PBEsol gives tetragonal Ga2LaRh2 (P4/nmm, no. 129) an elastic tensor component C33 of 181.1 GPa, an elastic tensor component C44 of 27.56 GPa, a polycrystalline Poisson's ratio ν (Hill average) of 0.385, a longitudinal wave velocity of the polycrystalline aggregate of 4.439 km s⁻¹, a polycrystalline shear wave velocity of 1.920 km s⁻¹ and a θD^el of 244.6 K. In experiments on Ga2LaRh2 (P4/nmm), the Debye temperature is 220 K (polycrystal, calorimetric, relaxation calorimetry).
PBEsol gives SiSn (P63mc) an elastic tensor component C33 of 128.6 GPa, an elastic tensor component C44 of 32.66 GPa, a polycrystalline Poisson's ratio ν (Hill average) of 0.244, an empirically estimated Vickers hardness of 5.765 GPa, a longitudinal wave velocity of the polycrystalline aggregate of 4.989 km s⁻¹ and a polycrystalline shear wave velocity of 2.905 km s⁻¹.
r2SCAN gives tetragonal Ba2O6PbTa (P4/mmm, no. 123) an elastic tensor component C33 of 207.1 GPa, an elastic tensor component C44 of 52.73 GPa, a polycrystalline Poisson's ratio ν (Hill average) of 0.263, a longitudinal wave velocity of the polycrystalline aggregate of 5.177 km s⁻¹, a polycrystalline shear wave velocity of 2.938 km s⁻¹ and a θD^el of 390.4 K.
r²SCAN+D3(BJ) gives Hf3TiSe8 (R-3m) (on the lattice of Hf3TiS8) an elastic tensor component C33 of 103.2 GPa, an elastic tensor component C44 of 12.03 GPa and a polycrystalline Poisson's ratio ν (Hill average) of 0.321.
rVV10 predicts that trigonal Mo2Se8TaW (P3m1, no. 156) has an elastic tensor component C33 of 56.39 GPa, an elastic tensor component C44 of 12.09 GPa and a polycrystalline Poisson's ratio ν (Hill average) of 0.256.
PBEsol gives tetragonal Fe2MnTi3 (P4/mmm, no. 123) an elastic tensor component C33 of 391.8 GPa, an elastic tensor component C44 of 68.77 GPa, a polycrystalline Poisson's ratio ν (Hill average) of 0.306, a longitudinal wave velocity of the polycrystalline aggregate of 6.906 km s⁻¹, a polycrystalline shear wave velocity of 3.648 km s⁻¹ and a θD^el of 522.3 K.
PBEsol gives hexagonal CdSSeZn (P63mc, no. 186) an elastic tensor component C33 of 109.7 GPa, an elastic tensor component C44 of 18.45 GPa, a polycrystalline Poisson's ratio ν (Hill average) of 0.345, a longitudinal wave velocity of the polycrystalline aggregate of 4.248 km s⁻¹, a polycrystalline shear wave velocity of 2.069 km s⁻¹ and a θD^el of 241.3 K.
PBEsol gives tetragonal As2NbSi2Zr (P4mm, no. 99) an elastic tensor component C33 of 299.8 GPa, an elastic tensor component C44 of 87.60 GPa, a polycrystalline Poisson's ratio ν (Hill average) of 0.226, a longitudinal wave velocity of the polycrystalline aggregate of 6.600 km s⁻¹, a polycrystalline shear wave velocity of 3.929 km s⁻¹ and a θD^el of 506.5 K.
HSEsol gives tetragonal AlCd3Pt4 (I4/mmm, no. 139) an elastic tensor component C33 of 248.8 GPa, an elastic tensor component C44 of 76.39 GPa, a polycrystalline Poisson's ratio ν (Hill average) of 0.340, a longitudinal wave velocity of the polycrystalline aggregate of 4.235 km s⁻¹, a polycrystalline shear wave velocity of 2.084 km s⁻¹ and a θD^el of 277.1 K.
PBEsol predicts that rhombohedral CoMg2Zn3 (R-3m, no. 166) has an elastic tensor component C33 of 203.7 GPa, an elastic tensor component C44 of 60.04 GPa, a polycrystalline Poisson's ratio ν (Hill average) of 0.248, a longitudinal wave velocity of the polycrystalline aggregate of 5.512 km s⁻¹, a polycrystalline shear wave velocity of 3.190 km s⁻¹ and a θD^el of 430.4 K.
rVV10 predicts that trigonal Ca6F6O2S (P-31m, no. 162) has an elastic tensor component C33 of 125.1 GPa, an elastic tensor component C44 of 52.79 GPa and a polycrystalline Poisson's ratio ν (Hill average) of 0.285.
HSE06 gives Si3C2Sn (P3m1) an elastic tensor component C33 of 345.5 GPa, an elastic tensor component C44 of 77.91 GPa, a polycrystalline Poisson's ratio ν (Hill average) of 0.228, an empirically estimated Vickers hardness of 13.49 GPa, a longitudinal wave velocity of the polycrystalline aggregate of 7.815 km s⁻¹ and a polycrystalline shear wave velocity of 4.640 km s⁻¹.
HSE06 gives tetragonal Al4Cu3Ru (P4/mmm, no. 123) an elastic tensor component C33 of 175.2 GPa, an elastic tensor component C44 of 105.1 GPa, a polycrystalline Poisson's ratio ν (Hill average) of 0.324, a longitudinal wave velocity of the polycrystalline aggregate of 5.902 km s⁻¹, a polycrystalline shear wave velocity of 3.013 km s⁻¹ and a θD^el of 425.7 K.
HSE06 predicts that tetragonal Ni6PbTi (P4/mmm, no. 123) has an elastic tensor component C33 of 257.8 GPa, an elastic tensor component C44 of 98.66 GPa, a polycrystalline Poisson's ratio ν (Hill average) of 0.297, a longitudinal wave velocity of the polycrystalline aggregate of 5.362 km s⁻¹, a polycrystalline shear wave velocity of 2.881 km s⁻¹ and a θD^el of 414.9 K.
PBEsol gives MgZrBi (P4/nmm) an elastic tensor component C33 of 141.2 GPa, an elastic tensor component C44 of 25.03 GPa, a polycrystalline Poisson's ratio ν (Hill average) of 0.284, a longitudinal wave velocity of the polycrystalline aggregate of 3.866 km s⁻¹, a polycrystalline shear wave velocity of 2.122 km s⁻¹ and a θD^el of 244.7 K.
PBEsol gives rhombohedral Ga4Ir2Sc (R-3m, no. 166) an elastic tensor component C33 of 248.2 GPa, an elastic tensor component C44 of 33.32 GPa, a polycrystalline Poisson's ratio ν (Hill average) of 0.373, a longitudinal wave velocity of the polycrystalline aggregate of 4.463 km s⁻¹, a polycrystalline shear wave velocity of 2.009 km s⁻¹ and a θD^el of 268.6 K.
r2SCAN predicts that AlCHf2 MAX phase (P63/mmc, no. 194) has an elastic tensor component C33 of 276.4 GPa, an elastic tensor component C44 of 112.0 GPa, a polycrystalline Poisson's ratio ν (Hill average) of 0.185, a longitudinal wave velocity of the polycrystalline aggregate of 5.475 km s⁻¹, a polycrystalline shear wave velocity of 3.402 km s⁻¹ and a θD^el of 438.1 K.
r2SCAN gives tetragonal Cd2Co2HfIr2Zr (P-4m2, no. 115) (cell parameters taken from HfZrIr2Co2In2) an elastic tensor component C33 of 212.7 GPa, an elastic tensor component C44 of 87.77 GPa, a polycrystalline Poisson's ratio ν (Hill average) of 0.324, a longitudinal wave velocity of the polycrystalline aggregate of 4.424 km s⁻¹, a polycrystalline shear wave velocity of 2.258 km s⁻¹ and a θD^el of 296.3 K.
PBEsol gives Ba5In (P4/mmm) an elastic tensor component C33 of 11.66 GPa, an elastic tensor component C44 of 9.32 GPa, a polycrystalline Poisson's ratio ν (Hill average) of 0.228, a longitudinal wave velocity of the polycrystalline aggregate of 2.119 km s⁻¹, a polycrystalline shear wave velocity of 1.258 km s⁻¹ and a θD^el of 111.9 K.
r2SCAN gives rhombohedral LuSe2Tl (R-3m, no. 166) an elastic tensor component C33 of 76.96 GPa, an elastic tensor component C44 of 27.54 GPa, a polycrystalline Poisson's ratio ν (Hill average) of 0.251, a longitudinal wave velocity of the polycrystalline aggregate of 3.166 km s⁻¹, a polycrystalline shear wave velocity of 1.827 km s⁻¹ and a θD^el of 198.7 K.
PBEsol gives tetragonal AuCu2In2NiTi2 (P-4m2, no. 115) an elastic tensor component C33 of 168.4 GPa, an elastic tensor component C44 of 81.98 GPa, a polycrystalline Poisson's ratio ν (Hill average) of 0.361, a longitudinal wave velocity of the polycrystalline aggregate of 4.618 km s⁻¹, a polycrystalline shear wave velocity of 2.152 km s⁻¹ and a θD^el of 291.3 K.
HSE06 gives rhombohedral I5In4Tl (R-3m, no. 166) an elastic tensor component C33 of 17.90 GPa, an elastic tensor component C44 of 10.43 GPa, a polycrystalline Poisson's ratio ν (Hill average) of 0.314, a longitudinal wave velocity of the polycrystalline aggregate of 2.101 km s⁻¹, a polycrystalline shear wave velocity of 1.095 km s⁻¹ and a θD^el of 103.5 K.
r2SCAN gives trigonal AsHf4PSb2 (P-3m1, no. 164) an elastic tensor component C33 of 206.5 GPa, an elastic tensor component C44 of 115.6 GPa, a polycrystalline Poisson's ratio ν (Hill average) of 0.264, a longitudinal wave velocity of the polycrystalline aggregate of 4.557 km s⁻¹, a polycrystalline shear wave velocity of 2.580 km s⁻¹ and a θD^el of 309.1 K.
HSE06 gives tetragonal Al4Ca2Ga3Li (P-4m2, no. 115) an elastic tensor component C33 of 134.8 GPa, an elastic tensor component C44 of 42.86 GPa, a polycrystalline Poisson's ratio ν (Hill average) of 0.206, a longitudinal wave velocity of the polycrystalline aggregate of 5.786 km s⁻¹, a polycrystalline shear wave velocity of 3.523 km s⁻¹ and a θD^el of 425.8 K.